Computed values

- full-Heusler Co$_{2}$GaTi: PET-OMat (a learned potential that was trained on PBE), at its own relaxed structure and not DFT's volume 12.3 Å³/atom; vs experiment: volume = 12.47 Å³/atom (diffraction)
- orthorhombic CuTe: r2SCAN+rVV10 volume 22.7 Å³/atom; vs experiment: volume = 22.45 Å³/atom (diffraction)
- green phase BaCuO$_{5}$Sm$_{2}$: B3LYP (remark: 4f levels left out) theoretical band gap 3.53 eV
- BrSSb (Pnma): revPBE (remark: it relaxed far from the starting structure) energy of formation -0.43 eV/atom
- antifluorite Li$_{2}$Se (Fm$\bar{3}$m): PBE0 lattice constant a 5.974 Å; vs experiment: a = 6.017 Å (antifluorite)
- orthorhombic Sb$_{2}$Se$_{3}$: r2SCAN+rVV10 lattice constant a 12.010 Å, lattice constant b 3.989 Å, lattice constant c 11.599 Å; vs experiment: a = 11.788, b = 3.979, c = 11.635 Å (300 K, powder XRD, on the paper's own axes)
- chalcopyrite AlCuS$_{2}$ (I$\bar{4}$2d): r2SCANh bulk modulus 87 GPa; vs experiment: bulk modulus = 94 GPa (chalcopyrite)
- α-AlC$_{2}$Ti$_{3}$: revPBE (remark: without LO-TO splitting) top optical phonon 646 cm-1; vs experiment: highest zone-centre phonon = 663 cm⁻¹ (by Raman scattering)
- Cu$_{2}$O$_{2}$Sr (I4$_{1}$/amd): PBE+D3 energy of formation -1.37 eV/atom
- CHf$_{2}$Sn MAX phase: r2SCAN0 elastic constant C33 275 GPa, elastic constant C44 109 GPa, elastic constant C66 86.7 GPa
- MnP-type GePt: PBEsol energy of formation -0.50 eV/atom; vs experiment: formation enthalpy = -90.79 kJ/mol (direct synthesis calorimetry)
- delta-NTi: PBE isotropic shear modulus 187 GPa, isotropic Young's modulus 459 GPa, isotropic Poisson's ratio 0.226, elastic constant C11 583 GPa, elastic constant C12 127 GPa, elastic constant C13 127 GPa; vs experiment: shear modulus = 173 GPa (Brillouin scattering), Young's modulus = 440 GPa, Poisson's ratio = 0.25, C11 = 625 GPa (cubic), C12 = 165 GPa (cubic)
- CdI2-type I$_{2}$Mn: PBE0 energy of formation -0.96 eV/atom; vs experiment: formation enthalpy = -59.3 kcal/mol, or -0.857 eV/atom (298 K)
- Li3Al2 (R-3m): rVV10 lattice constant a 4.449 Å, lattice constant c 13.991 Å; vs experiment: a = 4.508, c = 14.259 Å
- β-pyrochlore CsO$_{6}$Os$_{2}$: HSE06, corrected for spin-orbit coupling energy of formation -1.12 eV/atom
- FeB-type SiTh: PBE energy of formation -0.69 eV/atom; vs experiment: formation enthalpy = -30.6 kcal/mol, or -0.663 eV/atom (298 K)